Calculated properties

formula, symmetry, system, functional, remark, result, experiment
Mn2SiV, P4/mmm, -, PBEsol, -, mean density of states in a window of roughly ±0.2 eV centred on EF 0.830 states/eV per atom; average vF 2.390 10⁵ m/s; spin polarisation near the Fermi level -48.62 %; maximum spin magnetic moment on a single atom 0.523 Bohr magnetons; MAE (positive for easy axis) 0.012 meV per atom; E_MCA/V (easy axis positive) 0.171 MJ/m³, -
CaIn2Pt4Sn, R-3m, -, PET-OMat-S (machine-learned potential), doubtful: it relaxed to a cell whose proportions differ from the given one's by over 8%; without LO-TO splitting, highest-frequency Γ mode without LO–TO splitting 196 1/cm, -
C6H12Cl2HgN4Te3, P-1, -, r²SCAN+D3(BJ), -, conduction-band effective mass 2.14 mₑ, -
ZrSnPtSe6, P3m1, +3% biaxial strain in the (0001) plane, rVV10, -, mean density of states in a window of roughly ±0.2 eV centred on EF 0.183 states/eV per atom; strain energy 16.44 meV per atom; avg. in-plane stress (+ = tension) 3.394 GPa, -
Al8As4Bi6GaIn, Pm, keeping the InGaAl8As4Sb6 lattice, r2SCAN, -, "nearest-neighbor distance averaged over all atoms 2.541 Å; ⟨dNN⟩ (Bi site, 4-fold coordination) 2.677 Å", -
In4P4SeZn, R3m, (0001) in-plane biaxial strain of +1.6%, PET-OMat-S (machine-learned potential), -, atomic volume 26.6 A^3/atom, -
Ba3ZnAs2O, P4/mmm, -, LDA, -, directional harmonic mean hole mass ⟨1/mh*⟩⁻¹ 0.255 mₑ, -
C18H10O4, P-1, -, r²SCAN+D3(BJ)-ATM, -, formation enthalpy -0.24 eV atom⁻¹, -
RbCuC2, P4/mmm, -, PBEsol, -, bulk modulus 34 GPa, -
AuInGeSe2S2, C2, +1.6% uniaxial strain along [100], HSE06, -, "calculated direct gap Eg,dir 1.776 eV; strain energy 1.222 meV per atom; tension-positive uniaxial stress 1.025 GPa", -
Si2Zr, Cmcm, -, PET-MAD-S 1.6 (machine-learned potential), -, atomic volume 16.7 A^3/atom, volume 16.79 Å³/atom (diffraction)
Hg3S5Se3Zn5, P3m1, +1% biaxial (0001) strain at constant perpendicular cell length, r2SCAN, -, calculated VBM–CBM gap 0.19 eV, -
As2PTa2, Cm, -, r2SCAN, -, ρ 9.825 g/cm3; nearest-neighbor distance averaged over all atoms 2.462 Å; length of lattice vector a 18.57 Å; lattice parameter b 3.462 Å; unit cell dimension c 6.027 Å; interaxial angle β in the conventional cell 108.8 degrees, -
Au2Pd7, P-31m, -, SevenNet-l3i5 (machine-learned potential), -, formation enthalpy -0.04 eV atom⁻¹, -
Hf3SSe3Te2, Cm, (100) in-plane biaxial strain of +1.6%, HSE06+D3(BJ), -, "calculated direct gap Eg,dir 0.913 eV", -
MoPbO2, P3m1, -, rev-vdW-DF2, -, atomic volume 14.5 A^3/atom, -
BaS, Pm-3m, at 3 GPa, HLE17, -, "calculated direct gap Eg,dir 2.293 eV", "BaS (NaCl structure, Fm-3m) at ambient pressure: smallest direct gap 3.94 eV (2 K, at X)"
Al2Cu4NiTi, Pmmm, (010) in-plane biaxial strain of +1%, r2SCAN, -, atomic volume 12.8 A^3/atom, -
Co2PbV, I4/mmm, keeping the VCo2Ge lattice, r2SCAN, -, magnetic moment per atom 0.75 μ_B/atom, -
C16H4Cl4N4, P-1, +1% biaxial (001) strain at constant perpendicular cell length, r²SCAN+rVV10, -, conduction-band effective mass 3.19 mₑ, -
2H-Te2W, P63/mmc, at 2 gigapascals, HSE06, -, threshold energy for strong absorption (10 per micrometer) 1.814 eV; spectral reflectance at 589 nm 42.78 %; n at 589 nm 4.523; k at 589 nm 1.057; n at 193 nm 1.628; k at 193 nm 2.603, -
K2S3Si, C2/m, -, r2SCAN, -, formation enthalpy -1.31 eV atom⁻¹, -
ZrTi2GeO8, Cm, -, GLLB-SC, -, calculated VBM–CBM gap 4.73 eV, -
CdCu7, Fm-3m, at 20 gigapascals, OFR2, -, atomic volume 11.2 A^3/atom, -